Simulation summary

Nb [Im3̄m] / MS2 / bulk elastic modulus: 187 GPa; vs experimental value: bulk modulus = 170 GPa
ZB InP, uniaxial strain ε = +2.4% along [111] / PBEsol / Voigt-Reuss-Hill Poisson ratio ν_VRH: 0.281 / aggregate compressional wave velocity VP: 4.725 km s⁻¹ / aggregate shear-wave velocity VS: 2.606 km s⁻¹ / ΘD (elastic): 292.8 K; vs experimental value: unstrained InP (F-43m): Poisson's ratio = 0.36, Debye temperature = 425 K; unstrained InP (zincblende, F-43m): longitudinal speed of sound = 5.13 km/s (300 K), transverse speed of sound = 3.103 km/s (300 K, one of two shear modes)
zinc-blende SeZn [F4̄3m], +0.8% (001) biaxial strain / PBE / computed minimum direct energy gap: 1.083 eV; vs experimental value: unstrained SeZn (F-43m): band gap = 2.67 eV (300 K, direct)
B2 CoAl [Pm-3m], -2% uniaxial strain along [001] / PBEsol (remark: doubtful) / mean Fermi velocity ⟨vF⟩: 2.902 10⁵ m/s
α-Ca, -1.5% (001) biaxial strain / MEAM (force field) / ΔE vs. the undeformed cell: 1.213 meV/atom / half-trace of the in-plane stress tensor (compression negative): -0.309 GPa
GaInP2 [P-4m2] / MS2 / computed minimum direct energy gap: 1.413 eV; vs experimental value: Ga0.5In0.5P (alloy, F-43m): band gap = 1.9 eV (298 K, direct, random alloy (disordered Ga/In))
ordered GeS₀.₅Te₀.₅ [R3̄m] / PET-MAD-S 1.6 (machine-learned potential) / V/N: 23.3 Å^3/atom
beta-N₃Na, +1.6% (0001) biaxial strain / r2SCAN+rVV10 / ΔE vs. the undeformed cell: 0.954 meV/atom / half-trace of the in-plane stress tensor (compression negative): 0.703 GPa
VTaCN [P-6m2] / PBEsol / second-order elastic constant C13: 108.7 GPa / second-order elastic constant C33: 671.0 GPa / second-order elastic constant C44: 126.0 GPa / Voigt-Reuss-Hill Poisson ratio ν_VRH: 0.332 / aggregate compressional wave velocity VP: 6.642 km s⁻¹ / aggregate shear-wave velocity VS: 3.332 km s⁻¹
ordered Sc₀.₅Al₀.₅N [P4/mmm] / r2SCAN / V/N: 10.1 Å^3/atom
ordered SrMo₀.₅W₀.₅O₄ [I4̄] / PBE / V/N: 15.2 Å^3/atom
ordered W₀.₅Mo₂.₅Pt [P4̄m2] / r2SCAN / average DOS within approximately ±0.2 eV of the Fermi level: 0.888 states/eV per atom